Calculated properties

Calculations on the (001) surface plane of orthorhombic Mo1 Si6 W2 (C222, #21) (6.6 Å thick film) with PET-MAD-S 1.6 (machine-learned potential) yield a surface energy of 2.04 J/m².
With PBE, we obtain for monoclinic ordered ScGe2Ta0.5Nb0.5O8 (C2, #5) (remark: doubtful: it includes the strain energy of another functional's geometry) a mixing enthalpy with respect to I-4 ScGe2NbO8 and I-4 ScGe2TaO8 of -0.017 meV per atom.
With MEAM (force field), we obtain for the (111) surface plane of cubic Co3 Fe1 (Pm-3m, #221) (8.0 Å thick film) a surface energy of 2.12 J/m².
Calculations on a free-standing 2D crystal of trigonal Ga1 In2 S3 Se1 (P3m1, #156) (1L nanosheet) with r2SCAN+D3(BJ) yield an energy of cleavage of 0.29 J/m².
With PBE, we obtain for triclinic Nb1 O5 Ta1 (P1, #1) (remark: doubtful: it includes the strain energy of another functional's geometry) a ΔHf of -2.70 eV per atom.
With rVV10, we obtain for a free-standing 2D crystal of orthorhombic Nb2 S5 (Pmmn, #59) (1L nanosheet) an E_vac − E_VBM of 6.66 eV.
With rev-vdW-DF2, we obtain for the (100) surface plane of orthorhombic Ge3 Si2 Sn1 (Pmn2_1, #31) (H-terminated 8.2 Å slab) an E_vac − E_VBM of 4.79 eV.
With HSE06@PBE, we obtain for a free-standing 2D crystal of rhombohedral Bi2 Se1 Te2 (R3m, #160) (number of layers: 2) (remark: doubtful) a conduction band minimum below the vacuum level of 4.07 eV.
Calculations on tetragonal ordered Sr0.5Ca0.5Mo0.5W0.5O4 (I-4, #82) with SevenNet-l3i5 (machine-learned potential) yield an atomic volume of 14.5 A^3/atom.
Calculations on a free-standing 2D crystal of Janus PtSSe (P3m1, #156) (1L nanosheet) with LDA (remark: doubtful) yield an E_vac − E_VBM of 6.51 eV.
With PBE, we obtain for the (010) surface plane of orthorhombic ordered W0.5Mo0.5 (Cmmm, #65) (4.5 Å thick film) a mean distance to the closest neighbouring atom of 2.587 angstrom, a distance between the top and bottom atomic planes of the slab of 2.047 angstrom and a closest atom–atom distance of 2.586 angstrom.
Calculations on the (110) surface plane of tetragonal ordered Mg0.5Hg0.5S (P4/mmm, #123) (10.9 Å thick film) with PBEsol (remark: doubtful) yield an average DOS within approximately ±0.2 eV of the Fermi level of 0.177 states/eV per atom.
With WC, we obtain for cubic Ir3 Ni1 (Pm-3m, #221) (remark: doubtful: it includes the strain energy of another functional's geometry) a mixing energy relative to Ir and Ni in the Fm-3m structure of 101.6 meV per atom.
With LDA, we obtain for the (010) surface of Ga3AsSb2 (Imm2) (12.9 Å film) a surface energy of 0.65 J/m².
Calculations on monoclinic As2 Be1 Ge2 P2 Zn1 (C2, #5) with mBJ yield a calculated VBM–CBM gap of 1.35 eV.
With r²SCAN, we obtain for the (100) surface plane of orthorhombic C4 Co1 Sc3 (Immm, #71) (6.8 Å thick film) an average DOS within approximately ±0.2 eV of the Fermi level of 0.695 states/eV per atom.
With PBEsol, we obtain for the Pt_Co defect (next to 2 Co, 4 Fe and 6 Ni) in orthorhombic Co3 Fe2 Ni3 (Pmmm, #47) (16.7% Pt doping) a spin polarization P close to the Fermi level of -41.89 %, a total spin magnetic moment of the cell of 22.84 Bohr magnetons and a highest spin magnetic moment among all atomic sites of 2.741 Bohr magnetons.
Calculations on the (100) surface of WTaSi4 (Cmmm) (9.2 Å film) with PBE yield an average DOS within approximately ±0.2 eV of the Fermi level of 0.535 states/eV per atom.
Calculations on the (100) surface plane of orthorhombic As1 Co1 Mn1 (Pmm2, #25) (8.8 Å thick film) with PBEsol yield an average DOS within approximately ±0.2 eV of the Fermi level of 0.925 states/eV per atom, a spin polarization P close to the Fermi level of -0.60 % and a highest spin magnetic moment among all atomic sites of 3.421 Bohr magnetons.
With HSE06@PBE, we obtain for the (10-10) surface plane of wurtzite gallium phosphide (P6_3mc, #186) (10.0 Å thick film) a calculated min. direct gap of 2.232 eV. When GaP (P63mc) is measured, the band gap is 2.19 eV (nanostructure, film, 10 K, photoluminescence excitation).
Calculations on rhombohedral Ga3 O6 Ti1 (R3, #146) with PBEsol yield a ρ of 5.856 g/cm³, a mean distance to the closest neighbouring atom of 1.943 angstrom, a unit cell dimension a of 5.055 angstrom, a cell parameter along the c axis of 13.57 angstrom, an average distance d_avg from Ga to the 6 nearest atoms of 2.022 angstrom and an average distance d_avg from Ti to the 6 nearest atoms of 2.034 angstrom.
With HSE06@PBE, we obtain for orthorhombic As2 Ga1 Li1 Na2 (Cmce, #64) a calculated min. direct gap of 1.283 eV.
With SevenNet-l3i5 (machine-learned potential), we obtain for the (11-20) surface of BaCu2Ga (R-3m) (8.7 Å film) a surface energy of 0.65 J/m².
With HSE06, we obtain for the V_Mo^{0} defect (next to 3 S and 3 Se) in trigonal ordered MoS0.5Se1.5 (P3m1, #156) (cell size N_atoms = 24) (remark: doubtful: the moment doesn't fit the electron count, so bands are partly filled on this k-mesh) a calculated HOMO-LUMO gap of 0.000 eV, a total spin magnetic moment of the cell of 1.5 Bohr magnetons and a highest spin magnetic moment among all atomic sites of 0.235 Bohr magnetons.
Calculations on orthorhombic sodium sulfide (Pnma, #62) with PBEsol yield a ΔHf of -1.05 eV per atom. Experiment gives Na2S (cubic, Fm-3m) a formation enthalpy of -372 kJ/mol (298 K).
With PBEsol, we obtain for Nb substituting for Zr (site 1 of 3) in ZrSiC2 (P3m1) (8.33% Nb) (remark: doubtful) a total spin magnetic moment of the cell of 0.245 Bohr magnetons and a highest spin magnetic moment among all atomic sites of 0.033 Bohr magnetons.
With PBE0@PBE, we obtain for a free-standing 2D crystal of trigonal S1 Se1 W1 (P-3m1, #164) (number of layers: 2) a conduction band minimum below the vacuum level of 3.70 eV.
With r²SCAN, we obtain for the S_Mo^{0} defect (next to 6 Se) in hexagonal Mo1 S1 Se1 (P-6m2, #187) (cell size N_atoms = 24) (remark: doubtful: the moment doesn't fit the electron count, so bands are partly filled on this k-mesh) a total spin magnetic moment of the cell of 0.625 Bohr magnetons and a highest spin magnetic moment among all atomic sites of 0.321 Bohr magnetons.
With PBEsol, we obtain for the V_O^{0} defect (6-fold site) in rhombohedral Al2 La1 O6 Y1 (R32, #155) (40-site supercell, all Δμ = 0 relative to the elemental phases) an E_form of 6.34 eV.
With PBE+D3(BJ), we obtain for the Mg_As defect (next to 6 Te) in monoclinic arsenic telluride (C2/m, #12) (1/12 substitution) a substitutional energy of -1.18 eV.
With vdW-DF-cx, we obtain for the N_i^{0} defect in θ-tantalum nitride (P-6m2, #187) (cell size N_atoms = 36) an average DOS within approximately ±0.4 eV of the Fermi level of 0.108 states/eV per atom.
Calculations on rhombohedral C2 Nb1 Si1 (R3m, #160) with SevenNet-l3i5 (machine-learned potential) yield an atomic volume of 12.4 A^3/atom.